Simulation summary

r²SCAN0 gives CsErS2 (R-3m) (-1.2% biaxial strain in the (0001) plane) a maximum site-projected spin moment of 2.956 μB.

r²SCAN gives ZnSeF (C2) (+1.6% biaxial strain in the (001) plane) (remark: without LO-TO splitting) a highest Γ-point phonon frequency of 504 1/cm.

In experiments on BN (hexagonal layered, P63/mmc), the smallest direct gap is 6.36 eV (film, 300 K, photocurrent excitation spectroscopy). TPSSh gives rhombohedral BN a theoretical minimum vertical band gap of 5.688 eV.

LDA gives Hf2Cr3Pt (R-3m) a near-Fermi-level density of states (DOS, window half-width ≈ 0.2 eV) of 1.208 states/eV per atom.

GGA-PBEsol gives ordered Al<sub>0.75</sub>Ga<sub>0.25</sub>Sb<sub>0.75</sub>P<sub>0.25</sub> (R3m, #160) a theoretical bandgap energy of 0.37 eV.

LDA gives Ba<sub>2</sub>CdH<sub>6</sub> (Fm-3m, #225) a lowest ω<sub>opt</sub>(Γ) (< 0 if imaginary) of 104.9 1/cm, an average ε<sub>∞</sub> of 6.528, a n<sub>∞</sub> (orientational average) of 2.555 and a signed birefringence (n<sub>ε</sub> − n<sub>ω</sub>) of 0.000.

r²SCAN predicts that ZnAl2GeO6 (R3) (on the lattice of ZnAl2SnO6) (remark: without LO-TO splitting) has a highest Γ-point phonon frequency of 669 1/cm.

PET-OMAD-S (machine-learned potential) gives ordered Mg<sub>0.25</sub>Zn<sub>0.25</sub>Cd<sub>0.5</sub>S<sub>0.75</sub>Se<sub>0.25</sub> (Cm, #8) a Voigt–Reuss–Hill shear modulus of 18.86 GPa, a polycrystalline Young's modulus (Hill) of 51.15 GPa, a highest Gamma-point phonon wavenumber of the calculated cell of 344.3 1/cm, an enthalpy of mixing ΔH<sub>mix</sub> from the Cm end members MgCd<sub>3</sub>S<sub>3</sub>Se and MgZn<sub>3</sub>S<sub>3</sub>Se of 0.586 meV per atom, a ν<sub>VRH</sub> of 0.356 and a longitudinal sound velocity v<sub>l</sub> (polycrystalline) of 4.422 km/s.

MACE-MPA-0 (machine-learned potential) gives ordered ZnGe<sub>0.5</sub>Si<sub>0.5</sub>Sb<sub>1.5</sub>As<sub>0.5</sub> (P1, #1) a mean atomic volume of 27.3 Å^3/atom.

GGA-PBEsol gives Al<sub>6</sub>HfV (P4/mmm, #123) a bulk modulus K of 118 GPa.

r²SCAN predicts that ordered HgSe<sub>0.75</sub>S<sub>0.25</sub> (Amm2, #38) (-3% [010] uniaxial strain) has a strain energy E<sub>s</sub> of 2.933 meV per atom and an applied uniaxial stress (σ > 0 for tension) of -0.992 GPa.

In experiments on ZrS2 (hexagonal, P-3m1), the formation enthalpy is -577.4 kJ/mol (298 K). r²SCAN gives ZrS2 (P21/c) a formation energy from the elements of -1.77 eV atom⁻¹.

r²SCAN+rVV10 gives ordered Ga<sub>0.75</sub>Al<sub>0.25</sub>P<sub>0.25</sub>As<sub>0.75</sub> (R3m, #160) a mean atomic volume of 21.9 Å^3/atom.

GGA-PBEsol predicts that LiAgAl2Se4 (I-42m) (+3.6% shear strain between [110] and [001]) has a static relative permittivity of 8.5.

r²SCAN predicts that NiSn<sub>2</sub>YZn (I-4m2, #119) (fixed YZnNiGe<sub>2</sub> cell) has a lowest ω<sub>opt</sub>(Γ) (< 0 if imaginary) of -65.95 1/cm.

HSE predicts that Co<sub>2</sub>In<sub>3</sub>Ni (C2/m, #12) has a formation energy from the elements of 0.41 eV atom⁻¹.

LDA gives Ca<sub>2</sub>Cl<sub>2</sub>Te (P-3m1, #164) an electron band mass of 0.51 m_e.

r²SCAN gives BiCl<sub>6</sub>CsCu<sub>2</sub> (R-3, #148) (-2% [0001] uniaxial strain) a strain energy E<sub>s</sub> of 0.242 meV per atom and an applied uniaxial stress (σ > 0 for tension) of -0.101 GPa.

MACE-MPA-0 (machine-learned potential) predicts that CuInSb (Fmmm, #69) (remark: without LO-TO splitting) has a highest Γ-point phonon frequency of 126 1/cm.

HSE gives AgAlIrMg (F-43m, #216) a lowest ω<sub>opt</sub>(Γ) (< 0 if imaginary) of 110.5 1/cm.

HSE gives MgZr<sub>3</sub> (I4/mmm, #139) (under biaxial strain of +1.5% in the (001) plane, other dimensions fixed) (remark: without LO-TO splitting) a highest Γ-point phonon frequency of 251 1/cm.

LDA predicts that CrAu2 (Fmmm) has a magnetization M of 0.00 Bohr magnetons per atom.

HSE gives Mg<sub>2</sub>Pd<sub>3</sub>Sn (P-3m1, #164) a near-Fermi-level density of states (DOS, window half-width ≈ 0.2 eV) of 0.305 states/eV per atom.

r²SCAN+D3(BJ) gives Hf<sub>2</sub>Se<sub>6</sub>Ti (R-3, #148) a lowest ω<sub>opt</sub>(Γ) (< 0 if imaginary) of 57.51 1/cm.